DFT results

formula & symmetry & system & theory & result & experiment \\
\hline
CsCdBiBr6 & No. 149 & - & HSE06 & calculated bandgap 4.42 eV & - \\
BaGaSiF & P4/nmm & - & HSE06 & calculated bandgap 0.00 eV & - \\
Ti2Sn3S5Se5 & No. 8 & (001) plane strained biaxially by +1.5% & rev-vdW-DF2 & atomic volume 23.6 Å^3/atom & - \\
Ba2IrPtSe6 & No. 225 & at 2 GPa & r2SCAN & atomic volume 25.1 Å^3/atom & - \\
YTaN2O & No. 69 & - & DD-r2SCANH & calculated minimum vertical band gap 1.776 eV & YTaN2O (alloy, Pnma): band gap = 2.1 eV (diffuse reflectance) \\
SnGeSi6 & No. 5 & ordered C2 structure & PET-OMat-S (machine-learned potential) & E_f 0.06 eV/atom & - \\
TiRu4In & No. 216 & - & HISS & calculated bandgap 0.00 eV & - \\
CaNiSi2 & No. 63 & - & TM & atomic volume 16.4 Å^3/atom & - \\